First-principles data

* cesium calcium selenide Cs2CaSe2 in C2/c, #15, neutral V_Cs, 30-atom cell: HSE12s (remark: doubtful) net spin magnetization integrated over the cell 0.500 Bohr magnetons, largest on-site spin moment 0.191 Bohr magnetons
* magnesium copper oxide Mg5CuO6 in C2/m, #12, Au_Cu, 1 in 4: MVS largest on-site spin moment 0.663 Bohr magnetons
* Al5PSbAs3 in Cm, #8: WC calculated VBM–CBM gap 0.72 eV
* zinc tin selenide Zn2SnSe4 in I-42m, #121, Ti_Sn, 1 in 5: r2SCAN+D3(BJ)-ATM (remark: doubtful: it includes the strain energy of another functional's geometry) ΔE_sub -1.71 eV
* vanadium nickel germanide V2Ni9Ge in P4/mmm, #123, neutral v_Ge, 48-atom cell, from the pure elements: r2SCAN+rVV10 (remark: doubtful: it includes the strain energy of another functional's geometry) defect formation energy 1.96 eV
* HgZn2S2Se in P3m1, #156, (11-20) slab, 9.9 Å film: hybrid DFT (HSE06) calculated minimum direct band gap 2.278 eV
* Mg-Ti-Ta compound MgTiTa in P4/nmm, #129, Mo_Ta, 1 in 8: MS1 near-Fermi-level density of states (DOS, window half-width ≈ 0.4 eV) 0.919 states/eV per atom
* W4Mo4Si12GeC19 in R3m: rVV10 near-Fermi-level density of states (DOS, window half-width ≈ 0.4 eV) 0.384 states/eV per atom
* Ti-Nb-Ni-Zn compound TiNbNi2Zn2 in P-3m1, #164: PET-OMat-S (machine-learned potential) C44 42.11 GPa, ν_VRH 0.321, longitudinal sound velocity v_l (polycrystalline) 5.424 km/s, polycrystalline shear wave velocity 2.787 km/s, Debye temperature (elastic) 387.5 K
* strontium yttrium oxide SrYO in C2/m, #12: DFT-PBEsol near-Fermi-level density of states (DOS, window half-width ≈ 0.4 eV) 0.771 states/eV per atom
* calcium copper phosphide CaCu2P2 in I4/mmm, #139, As_P, 1 in 18: PET-MAD-S 1.6 (machine-learned potential) ΔE_sub 0.26 eV
* bismuth tantalum oxide Bi4Ta2O11 in P-1, #2, S_O (site 4 of 11), 1 in 22: hybrid DFT (HSE06) lattice parameter along the a axis 6.815 angstrom, cell parameter along the b axis 7.689 angstrom, c lattice constant 9.923 angstrom, average nearest-neighbor distance at the doped site 2.457 angstrom, ΔV/V (per-atom volumes) 2.405 %
* Ta-Al compound TaAl in P63/mmc, #194, (11-20) slab, 8.7 Å film: hybrid DFT (HSE06) work function φ 3.63 eV
* molybdenum phosphide Mo2P3 in P-6m2, #187, neutral P_i, 35-atom cell: hybrid DFT (HSE06) near-Fermi-level density of states (DOS, window half-width ≈ 0.4 eV) 0.278 states/eV per atom
* HfS3 in P21/m: SCAN+rVV10 calculated widest band gap in the vicinity of the Fermi level 1.353 eV, calculated HOMO-LUMO gap 1.353 eV [expt.: band gap 1.95 eV]
* Ta-V-Co compound TaV2Co5 in I4/mmm, #139: BEEF-vdW (remark: doubtful: it includes the strain energy of another functional's geometry) ΔE_f -0.12 eV per atom
* Nb2PdSi2 in P4/mbm, (100) surface, 19.1 Å film: hybrid DFT (HSE06) near-Fermi-level density of states (DOS, window half-width ≈ 0.2 eV) 0.524 states/eV per atom
* tantalum tungsten carbide Ta6WC7 in C2/m, #12: DFT (r2SCAN) lattice parameter along the a axis 9.952 angstrom, cell parameter along the b axis 4.441 angstrom, c lattice constant 7.039 angstrom, density 14.60 g cm⁻³, nearest-neighbor distance averaged over all atoms 2.211 angstrom, conventional-cell β 98.12 degrees
* Al5P3Sb2 in Imm2, #44, (100) slab, 4.1 Å film: hybrid DFT (HSE06) nearest-neighbor distance averaged over all atoms 2.360 angstrom, extent of the slab's atomic coordinates along the surface normal 3.477 angstrom, minimum interatomic distance 2.285 angstrom
* sodium beryllium phosphide NaBeP in P4/nmm, #129: r2SCAN+D4 ΔE_f -0.55 eV per atom
* Sn6Ge9Si in Cm, #8, neutral V_Sn (site 6 of 6), 32-atom cell: hybrid DFT (HSE06) (remark: doubtful: a label or description may not fit the structure that was computed) near-Fermi-level density of states (DOS, window half-width ≈ 0.4 eV) 0.174 states/eV per atom
* Co-Pt compound CoPt3 in Pm-3m, #221, Ti_Co, 1 in 8: hybrid DFT (HSE06) ΔE_sub -2.66 eV
* C15 ScIr2 in Fd-3m, #227, Lu_Sc, 1 in 8: DFT-PBEsol ΔE_sub -0.13 eV
* In3As2Sb in Cmc21, #36, (110) slab, 13.0 Å film: HISS electron affinity 3.95 eV